DFT results

Task: estimate the PET-OMAD-S (machine-learned potential) result for SnGe7 (P3m1, no. 156).
Answer: ΔHf 0.03 eV/atom

Task: estimate the DFT (PBEsol) result for Al3In2Sc3N8 (C2/m, no. 12) ([100]–[010] shear strain: +3.38%) (remark: doubtful: the differences between the cells may be largely numerical noise or rounding).
Answer: effective mass of electrons 0.54 m0

Q: What does DFT (PBEsol) give for VInC2 (P3m1, no. 156) (uniaxially strained by -2% along [0001])?
A: The computed band gap is 0.00 eV.

Q: What does AM05 give for Ti3N2O3 (Cmc21, no. 36) ((001)-plane biaxial strain: +1.6%)?
A: The computed band gap is 1.73 eV.

Task: estimate the DFT (PBE) result for Pb2SnTiO6 (P4/mmm) (remark: doubtful: it includes the strain energy of another functional's geometry).
Answer: ΔHf -1.78 eV/atom

Task: estimate the DFT-LDA result for Ti2AlLiO6 (Pmm2, no. 25) (pressure: 9 GPa) (remark: doubtful).
Answer: harmonic average of the effective mass of holes over crystal directions 1.409 m0

Task: estimate the DFT (PBE) result for Sn2Cu3Ag3 (Pmm2, no. 25).
Answer: density of states N(E) averaged over approximately EF ± 0.2 eV 0.272 states/eV per atom

Q: What does BLYP give for NiPt (R-3m, no. 166)?
A: The density of states N(E) averaged over approximately EF ± 0.2 eV is 1.410 states/eV per atom, the avg. Fermi velocity vF is 3.415 10⁵ m/s, the spin polarization near the Fermi level is -65.90 % and the largest atomic spin magnetic moment is 0.762 Bohr magnetons.
When Ni0.5Pt0.5 (alloy, Fm-3m) is measured, the ordered moment is 0.28 μB (for Ni, magnetic diffuse neutron scattering).

Task: estimate the DFT (PBEsol) result for HgMgSe2 (P3m1, no. 156) (uniaxially strained by -1.5% along [1-100]).
Answer: mean transverse strain ε_trans 0.552 %

Q: What does DFT (r2SCAN) give for Nb2O5 (P2/m) (-3% uniaxial strain along [010], other dimensions held) (remark: doubtful)?
A: The harmonic average of the effective mass of holes over crystal directions is 1.740 m0.

Q: What does revPBE give for cubic boron monoarsenide (remark: doubtful: it includes the strain energy of another functional's geometry)?
A: The ΔHf is -0.03 eV/atom.

Q: What does DFT (PBEsol) give for ZrHf3O8 (Amm2, no. 38) ([010]–[100] shear strain: +1.12%) (remark: doubtful)?
A: The harmonic average of the effective mass of holes over crystal directions is 1.213 m0.

Q: What does DFT (PBE) give for ZrTa2HfSi4 (Pmm2, no. 25)?
A: The computed band gap is 0.00 eV.

Task: estimate the DFT (r2SCAN) result for Zr2HfPb3Se9 (P3m1, no. 156) (pressure: 1 GPa).
Answer: cell volume per atom 29.3 Å^3/atom

Q: What does PW91 give for L12-ordered PdFe3 (pressure: 3 GPa)?
A: The net magnetization is 2.10 Bohr magnetons per atom.

Q: What does DFT (r2SCAN) give for VZr2Sc (Pmm2, no. 25) (remark: doubtful: it includes the strain energy of another functional's geometry)?
A: The ΔHf is 0.16 eV/atom.